HSE12s run on orthorhombic digallium pentatelluride (Ga2Te5) [Cmc21] finished: theoretical electronic band gap = 1.25 eV [experimental value: Ga2Te5 (I4/m): smallest direct gap 1.36 eV (film, optical absorption corrected for scattering)]
HISS run on orthorhombic distrontium stannate (Sr2SnO4) [Cmce], (110) face, film thickness 10.4 Å finished: theoretical direct gap Eg,dir = 4.662 eV [experimental value: bulk Sr2SnO4 (Cmce): optical gap 4.6 eV (roughly, at an unstated temperature, by optical absorption)]
r2SCAN run on HfNbSn2S8, neutral vacant sulfur site (site 5 of 8) in a sheet, calculated in a cell of 36 atoms (remark: doubtful) finished: work function Φ = 5.48 eV
mBEEF run on cubic MgHfPtPd [F-43m], neutral platinum-on-hafnium antisite defect, 32-atom supercell, elemental reference states (remark: doubtful: it includes the strain energy of another functional's geometry) finished: defect formation energy = 1.72 eV
r2SCAN+D3(BJ)-ATM run on ReO3-type aluminium trifluoride, neutral aluminum self-interstitial, 64-atom cell, Al-rich growth conditions finished: defect formation energy = 7.71 eV
PET-OMat-S (machine-learned potential) run on rock-salt ScSe [Fm-3m], In substituting for Sc, 1 in 16 finished: substitution energy E_sub = 2.57 eV
r2SCAN+SOC run on CaTl2Br4 [C2/m] finished: electron effective mass = 0.63 m_e
r2SCAN+rVV10 run on monoclinic La3MnRu5Sb6 [P2], distant pair finished: density of electronic states g(E) within roughly 0.4 eV on either side of the Fermi level = 0.637 states/eV per atom, spin polarization around the Fermi energy = -8.18 %, total spin moment ms of the cell = 6.999 μ_B, maximum site-projected spin moment = 3.937 μ_B
optB86b-vdW run on barium copper sulfide fluoride (BaCuSF), film with its surfaces parallel to the (100) planes, around 8 Å in thickness finished: ionization energy = 3.71 eV
HSE06 run on rhombohedral ordered YGa1.5Al1.5 [R-3m], (10-11) face, film thickness 10.4 Å finished: work function Φ = 3.55 eV
LDA run on orthorhombic SrAlGaS4 [I222] finished: electron effective mass = 0.41 m_e
r2SCAN run on IrPt3Sb8 [R-3], (0001) surface, 3.7 Å film finished: surface energy γ = 0.69 J/m2
HSE06 run on Mg4La2AuAg [Amm2], (110) surface, 6.0 Å film finished: work function Φ = 3.46 eV
rev-vdW-DF2 run on Li3As [P63/mmc] finished: theoretical direct gap Eg,dir = 1.814 eV
MACE-MPA-0 (machine-learned potential) run on rhombohedral NaLiWO4 [R3] finished: transverse wave speed cT in a polycrystalline solid = 1.407 km/s, Debye temperature from elastic wave velocities = 185.2 K
PET-OMat-S+D3(BJ) (machine-learned potential) run on Sn2GeS2Se4 [C2/m], V substituting for Sn, 1 in 6 finished: substitution energy E_sub = -0.61 eV
MACE-MPA-0 (machine-learned potential) run on C15 TaCo2, ruthenium-on-cobalt substitution, 1 out of 16 finished: substitution energy E_sub = 0.10 eV
PBEsol run on LaPdGe2 [Cmcm] finished: lowest optical phonon frequency at Γ (imaginary shown as negative) = 56.97 cm⁻¹
r2SCAN run on Nb3Rh [Fm-3m], neutral Rh vacancy, 32-atom cell finished: average outward displacement of the defect's nearest neighbors = -0.050 Å, largest host-atom relaxation distance = 0.050 Å
PBEsol run on YPtAg [Cmcm] finished: lowest optical phonon frequency at Γ (imaginary shown as negative) = 69.88 cm⁻¹
mBEEF run on monoclinic InAl3As3Sb [Cm], (010) face, film thickness 4.2 Å (remark: doubtful: it includes the strain energy of another functional's geometry) finished: surface energy γ = 0.54 J/m2
HSE12 run on rhombohedral In3Ga2PSb4 [R3m], germanium-on-antimony substitution (site 2 of 4), 1 out of 16 finished: density of electronic states g(E) within roughly 0.4 eV on either side of the Fermi level = 0.108 states/eV per atom
r2SCAN run on orthorhombic Pb4SeTeS2 [Cmmm] finished: theoretical electronic band gap = 0.42 eV
WC run on tetragonal Pt5InGe [P4/mmm] finished: density of electronic states g(E) within roughly 0.4 eV on either side of the Fermi level = 0.475 states/eV per atom
HSE12s run on hexagonal Rh3Pt [P63/mmc], neutral rhodium-on-platinum antisite defect, calculated in a cell of 24 atoms finished: density of electronic states g(E) within roughly 0.4 eV on either side of the Fermi level = 1.488 states/eV per atom
LDA run on H2Cd2O3 [P-3m1] finished: theoretical direct gap Eg,dir = 0.610 eV
r2SCAN run on tetragonal NiRh2S4 [I41/amd], arsenic-on-sulfur substitution, 1 out of 16 finished: density of electronic states g(E) within roughly 0.4 eV on either side of the Fermi level = 0.554 states/eV per atom
HSE06 run on cubic HfCoNiIn [F-43m], (110) face, film thickness 4.4 Å finished: magnetization M = 0.12 μB per atom
SevenNet-l3i5+D3(BJ) (machine-learned potential) run on trigonal Ag2HfCl6 [P-31m] finished: formation energy from the elements = -1.31 eV/atom
r2SCAN run on La3Pt3Ni [Imm2], (100) surface, 6.0 Å film finished: surface energy γ = 1.28 J/m2
HSE06 run on cubic MnZnFe4O8 [F-43m] finished: density of electronic states g(E) within roughly 0.4 eV on either side of the Fermi level = 0.000 states/eV per atom, maximum site-projected spin moment = 4.056 μ_B
MS2 run on monoclinic LiSnBr3 [P21/m], (010) face, film thickness 6.5 Å finished: ionization energy = 5.99 eV